Formula & Space group & System & Functional & Remark & Result & experiment \\
\hline
cerium monotelluride & - & (110) film, about 8 Å thick, with La for the outermost Ce & LDA & - & magnetic moment 0.2 Bohr magnetons per atom & - \\
B1 lanthanum antimonide & - & - & PBEsol & - & DOS within ~0.4 eV of E_F 0.181 states/eV per atom & - \\
SnGeO4(010) surface & P21/c, #14 & 9.4 Å film & PBE & - & ionization potential (IP) 8.0 eV & - \\
TiPtSi(010) surface & Pnma, #62 & 9.5 Å film & PBEsol & - & electron work function 4.5 eV & - \\
orthorhombic SiP & Cmc21 & sheet, 1 layer & HSE06@PBE & - & calculated energy band gap 2.6 eV & bulk SiP (Cmc21): band gap = 1.71 eV \\
HfNbO4 & P21/c, #14 & - & BLYP & doubtful & DOS within ~0.4 eV of E_F 0.536 states/eV per atom & - \\
In2GaTe4 & P3m1, #156 & sheet, 1 layer & PBE+rVV10L & doubtful: it includes the strain energy of another functional's geometry & formation energy from the elements -0.2 eV per atom & - \\
InAl3 & Cmmm, #65 & - & PBEsol & - & unit-cell parameter a 5.944 Å; lattice parameter b 8.369 Å; unit cell dimension c 3.001 Å; mass per unit volume 4.355 g cm⁻³; average nearest-neighbor distance 2.972 Å; average nearest-neighbor distance around In (CN = 12) 2.977 Å & - \\
Ga2S2Te(100) surface & I41md, #109 & 7.2 Å film & PBE & - & electron affinity χ 3.3 eV & - \\
aluminium niobate & Cmmm, #65 & Va_Al^{0} center, under +2% of biaxial strain in the (001) plane ({001} on the underlying tetragonal axes), 24-atom cell & SCAN & - & calculated maximum gap around the Fermi energy 1.457 eV; calculated occupied-unoccupied gap 0.000 eV & - \\
2H-tantalum(IV) sulfide & - & sheet, 3 layers & r2SCAN & - & electron work function 6.1 eV & TaS2 (P63/mmc): work function = 5.6 eV \\
Mg5S3Se2(11-20) surface & R3m, #160 & 8.2 Å film & PBE+D3(BJ) & - & calculated energy band gap 3.1 eV & - \\
perovskite barium tin oxide & - & - & PBE & - & longitudinal acoustic velocity (polycrystalline average) 6.034 km/s; v_t (polycrystal) 3.575 km/s; Θ_D (elastic) 482.4 K & longitudinal speed of sound = 6150 m/s (cubic perovskite), transverse speed of sound = 3.81 km/s (at 95% of the theoretical density, at room temperature, by ultrasonic pulse-echo, on a sintered polycrystal), Debye temperature = 522 K (cubic, ceramic, from elastic constants) \\
AlGa3Sb4 & P-43m, #215 & Ge_Sb center, 25% Ge & RPBE & doubtful & total magnetization of the cell 0.000 Bohr magnetons; largest atomic spin magnetic moment 0.000 Bohr magnetons & - \\
Hf2CSi & Imm2 & O substituting for C, 1 in 8 & r2SCAN & - & unit-cell parameter a 3.103 Å; lattice parameter b 7.531 Å; unit cell dimension c 5.054 Å; mean dopant–neighbour distance over the 2 closest atoms 2.147 Å; change in average atomic volume 1.672 % & - \\
WNbSi4(001) surface & I41/amd, #141 & 12.0 Å film & PBEsol & - & γ_surf 2.4 J/m^2 & - \\
Pb3SnI8 & P2/m, #10 & sheet, 2 layers & PBE0@PBE & doubtful: the step to a band edge, which was taken from another method's bands, may not hold here & electron affinity χ 3.2 eV & - \\
Sc4COCl4 & - & Va_Sc^{0} center (next to 1 C, 3 Cl and 2 O) in a sheet, 20-atom cell, from the pure elements & PW91 & doubtful: it includes the strain energy of another functional's geometry & defect formation enthalpy ΔH_f 2.6 eV & - \\
CuPt-type InAlP2(11-20) surface & - & 6.0 Å film & HSE06@PBE & - & calculated energy band gap 1.2 eV & In0.5Al0.5P (zincblende random alloy, F-43m): smallest direct gap = 2.6 eV (film, low-temperature optical absorption) \\
AsP(11-20) surface & R3m, #160 & 5.4 Å film & LDA & - & ionization potential (IP) 5.2 eV & - \\
BiSbSeTe2 & R3m, #160 & sheet, 2 layers & r2SCAN+D4 & doubtful & electron affinity χ 4.1 eV & - \\
VNbO4 & Imm2 & (100) surface, 8.0 Å film & PBE & - & γ_surf 0.5 J/m^2 & - \\
PdNi(11-20) surface & P-6m2, #187 & 5.3 Å film & r2SCAN & doubtful: it includes the strain energy of another functional's geometry & γ_surf 1.7 J/m^2 & - \\
HfZrS4 & C2/m & sheet, 2 layers & HSE06 & - & electron affinity χ 5.1 eV & - \\